At the DFT (PBEsol) level, SnSi2O6 (C222) shows a me* of 0.62 m_e.
According to CHGNet 0.3.0 (machine-learned potential), Ca3In intermetallic (Fm-3m) (+1.5% biaxial strain in the (111) plane, other dimensions held) has a lowest q = 0 optical phonon frequency ν_opt (minus sign if imaginary) of 63.04 cm⁻¹.
According to DFT (PBEsol), TiZn intermetallic (Pm-3m) (at 9 GPa) has a unit-cell edge length a of 3.037 Å, a calculated density of 6.716 g/cm3, an avg. NN distance rNN of 2.630 Å and an average of the 8 shortest interatomic distances from the Zn site of 2.630 Å. Experimentally, TiZn (B2 (CsCl type), Pm-3m) at ambient pressure has a = 3.146 Å.
According to DFT (PBEsol), TiTaO4 (titanium tantalum oxide) (P-4m2) has a net spin moment of 0.15 Bohr magnetons per atom.
At the r2SCAN meta-GGA level, K2TaNbO6 (potassium tantalum niobium oxide) (P4/mmm) (remark: doubtful) shows an avg. NN distance rNN of 2.162 Å, a unit-cell parameter c of 7.993 Å and a d_min(Nb–any atom) of 1.997 Å.
At the DFT-LDA level, In2GaAlO6 (indium gallium aluminum oxide) (Cm) (+2.25% uniaxial strain along [010]) (remark: doubtful) shows a hole effective mass (harmonic mean over directions) of 2.215 m_e.
According to PET-OMat-S (machine-learned potential), TaMo2Cu2Al6 intermetallic (Cm) (-0.8% biaxial strain in the (001) plane) has a volume of 14.9 Å3/atom.
According to PBE+U, Eu2CoAu8 intermetallic (P4/mmm) has a maximum site-projected spin moment of 6.740 Bohr magnetons.
At the DFT (PBE) level, ScInGa2N4 (scandium indium gallium nitride) (Pm) (+3% uniaxial strain along [100]) shows a ΔE vs. the undeformed cell of 6.685 meV/atom and a stress along the uniaxial loading direction (positive for tension) of 5.423 GPa.
At the PBE+D3 level, In3SbBi2 (Pmm2) shows a volume of 30.5 Å3/atom.
According to DFT (PBE), CuGaO2 (P3m1) (at 4 GPa) has a volume of 12.0 Å3/atom. In experiments on CuGaO2 (R-3m) at ambient pressure, the volume is 11.32 Å³/atom (diffraction).
At the WC level, Sc5AlN6 (scandium aluminum nitride) (P-6m2) shows a volume of 12.7 Å3/atom.
At the SevenNet-0+D3(BJ) (machine-learned potential) level, NaBiSn2O6 (sodium bismuth tin oxide) (P4/mmm) shows a lowest q = 0 optical phonon frequency ν_opt (minus sign if imaginary) of -145.1 cm⁻¹.
According to PET-OMat-S (machine-learned potential), In3ClBr2 (P-6m2) has a formation energy from the elements of -0.82 eV/atom.
According to PET-OMat-S (machine-learned potential), Fe5B2P (I4/mcm) (+1.5% biaxial strain in the (001) plane) has a volume of 9.6 Å3/atom. When unstrained Fe5B2P (I4/mcm) is measured, the volume is 9.70 Å³/atom (diffraction).
At the DFT-LDA level, MoRu intermetallic (P-6m2) (at 5 GPa) shows a theoretical band-gap energy of 0.00 eV. As measured, Mo0.5Ru0.5 (alloy) at ambient pressure has a band gap of 0 eV (a metal, no gap).
At the r2SCAN meta-GGA level, Hf2Ta3C5 (hafnium tantalum carbide) (R-3m) (remark: doubtful: it includes the strain energy of another functional's geometry) shows a formation energy from the elements of -0.94 eV/atom.
At the DFT (PBE) level, Ba2ZrTiO6 (barium zirconium titanium oxide) (Pmm2) shows a volume of 14.3 Å3/atom.
According to optB86b-vdW, 2H-WSe2 (P6_3/mmc) (at 6 GPa) has a volume of 18.8 Å3/atom. Experimentally, WSe2 (P63/mmc) at ambient pressure has a volume of 20.15 Å³/atom (diffraction).
At the DFT (PBEsol) level, FeB2 (iron boride) (P6/mmm) (+2.4% uniaxial strain along [0001], other dimensions held) shows a net spin moment of 0.22 Bohr magnetons per atom.
According to PBE0@PBE, Ge2SiN4 (P2_1/m) (+0.75% biaxial strain in the (001) plane) has a theoretical smallest direct gap of 5.168 eV.
According to GW (G0W0@PBE), cubic CdSe (F-43m) has a theoretical smallest direct gap of 1.266 eV. In experiments on CdSe (F-43m), the band gap is 1.7 eV (sphalerite, 300 K, direct).
At the HSE06@PBE level, Ca4PI5 (I4/mmm) (on the lattice of Ca4AsI5) shows a theoretical smallest direct gap of 3.019 eV.
According to DFT (PBEsol), Heusler SnMnNi2 (Fm-3m) (-1.6% biaxial strain in the (111) plane) has a theoretical band-gap energy of 0.00 eV.
According to DFT (PBEsol), Rb (Im-3m) has a compression modulus of 3 GPa. Experimentally, Rb (Im-3m) has a bulk modulus of 2.61 GPa (isothermal, diamond anvil cell XRD).
At the HSE06 hybrid DFT level, an atomically thin sheet of MoTe2 (molybdenum telluride) (+1% biaxial strain in its plane) shows an IP of 5.26 eV.
At the PBE+U level, LiPtVO4 (Imma) shows a volume of 11.5 Å3/atom.
At the DFT (PBE) level, ScNbO4 (P-4m2) (at 4 GPa) (remark: doubtful) shows a me* of 0.62 m_e.
According to optB86b-vdW, NiCu2Al intermetallic (P2/m) (-1% biaxial strain in the (001) plane) has a DOS within ~0.2 eV of EF of 0.433 states/eV per atom and a Fermi velocity averaged over the Fermi surface of 5.551 10⁵ m/s.
According to PBE+D3(BJ), Bi6Te5Se (P3m1) (-1% biaxial strain in the (0001) plane) has a strain perpendicular to the (0001) plane of 1.148 %.
At the WC level, BaFeO3 (barium iron oxide) (Pm-3m) (+0.75% shear strain between [001] and [110]) shows a net spin moment of 0.72 Bohr magnetons per atom. As measured, unstrained BaFeO3 (cubic perovskite, Pm-3m) has a saturation moment per atom of 0.7 μB (powder, in a saturating field, magnetisation).
At the GW (G0W0@PBE) level, SnSiC2 (P-4m2) (+0.8% biaxial strain in the (001) plane) shows a theoretical smallest direct gap of 2.565 eV.